In3Cu5O4 [Cm] by PBEsol → enthalpy of formation -0.43 eV atom⁻¹
L11 PtCo by vdW-DF-cx (remark: not the ground state) → enthalpy of formation 0.05 eV atom⁻¹ [measured: PtCo (P4/mmm): formation enthalpy -25 kJ/mol (thermochemical compilation)]
Au2Ag3In5Sn2 [No. 8] by PBEsol → enthalpy of formation -0.01 eV atom⁻¹
ScAlTe3 [P3m1] by LDA → enthalpy of formation -0.64 eV atom⁻¹
BaSrIrO4 [No. 107] by LAK (remark: doubtful: it includes the strain energy of another functional's geometry) → enthalpy of formation -2.18 eV atom⁻¹
MnNbO4 [No. 65] by LDA (remark: not the ground state; doubtful) → enthalpy of formation -2.70 eV atom⁻¹
Mg2Sb2O7 [No. 12] by LAK → enthalpy of formation -2.12 eV atom⁻¹
RhCo3 [Cmmm] by PBE → enthalpy of formation 0.06 eV atom⁻¹